MACE-MPA-0 (machine-learned potential) run on Hf3SnO8 in I2_12_12_1, orthorhombic finished: enthalpy of formation = -3.2 eV atom⁻¹
PET-MAD-S 1.6 (machine-learned potential) run on InAlAsP in Pmm2, orthorhombic, -3% (001) biaxial strain finished: cell volume per atom = 23 Å^3/atom
SevenNet-l3i5 (machine-learned potential) run on BaHgS2 in R-3m, rhombohedral finished: incompressibility = 24 GPa
MACE-MPA-0 (machine-learned potential) run on Au2ZnGeS4 in I-42m, tetragonal finished: cell volume per atom = 22 Å^3/atom
DFT-PBEsol run on alpha-BiFeO3, at 5 GPa finished: maximum atom-resolved spin moment = 3.319 μB; vs measured: BiFeO3 (R3c): ordered moment 3.9 μB (for Fe, give or take 0.2, including the spin that spreads onto neighbouring oxygen, at 5 K, by inelastic neutron scattering, on a single crystal)
PBEsol+D3(BJ) run on ordered In0.5Ga0.5Se in P3m1, trigonal, -0.75% (0001) biaxial strain finished: calculated VBM–CBM gap = 0.6 eV
DFT-PBE run on ordered NbTe1.5Se0.5, freestanding sheet (remark: doubtful) finished: electron work function = 4.7 eV
DFT-PBEsol run on ordered Sn0.2Si0.3Ge0.5 in I-4m2, tetragonal, -2.4% (001) biaxial strain (remark: doubtful: the gap is so narrow that the bands may be crossed or inverted) finished: calculated Eg^dir = 0.114 eV